DFT results

1. tetragonal Nb5Ge3: revTPSS formation energy -0.62 eV per atom
2. alpha-alane (AlH3): r²SCAN+D4 formation energy -0.08 eV per atom [lab value: formation enthalpy -9.899 kJ/mol, or -0.02565 eV/atom (powder, DSC)]
3. cubic TiCaO3: DFT-PBE formation energy -3.08 eV per atom [lab value: TiCaO3 (Pnma): formation enthalpy -397.4 kcal/mol]
4. D022 NbAl3 [I4/mmm]: DFT (LDA) atomic volume 15.3 Å³/atom
5. H-phase AlTi2C: revPBE+D3 atomic volume 13.2 Å³/atom
6. chalcopyrite GaLiTe2 [I-42d, #122], geometry from r2SCAN plus rVV10 nonlocal correlation: PBEsol-1/2 calculated energy gap 2.54 eV [lab value: band gap 2.31 eV (chalcopyrite)]
7. strontianite (SrCO3): r²SCAN+D4 isotropic shear modulus 33.8 GPa, orientation-averaged Young's modulus 86.7 GPa, polycrystalline Poisson's ratio ν 0.284, stiffness matrix element C11 78.5 GPa, stiffness matrix element C12 35.6 GPa, stiffness matrix element C13 47.0 GPa [lab value: shear modulus 32 GPa (strontianite (aragonite type), single crystal, 298 K, aggregate from single-crystal stiffnesses, Brillouin spectroscopy)]
8. inverse spinel Fe2MgO4 [Imma, #74]: RPBE bulk modulus 147 GPa [lab value: Fe2MgO4 (alloy, Fd-3m): bulk modulus 176.3 GPa (ultrasonics at 300 MPa)]
9. Mo2K2O7 [P-1, #2]: revPBE+D3 cell parameter a 7.019 Å, unit-cell parameter b 7.306 Å, c 7.644 Å, unit cell angle ∠(b, c) 81.69 deg, crystallographic angle β 69.41 deg, angle between the a and b axes 86.17 deg
10. Sn2Na3ClF6 [R-3c, #167]: B3LYP cell parameter a 5.807 Å, c 45.765 Å [lab value: a = 5.741, c = 43.503 Å (296 K, X-ray diffraction)]
11. orthorhombic Sb2Se3 [Pnma]: r²SCANh formation energy -0.29 eV per atom [lab value: formation enthalpy -128 kJ/mol (at 298.15 K, by direct synthesis calorimetry)]
12. chalcopyrite AlCuS2 [I-42d, #122]: DFT-r2SCAN atomic volume 18.3 Å³/atom [lab value: volume 18.38 Å³/atom (diffraction)]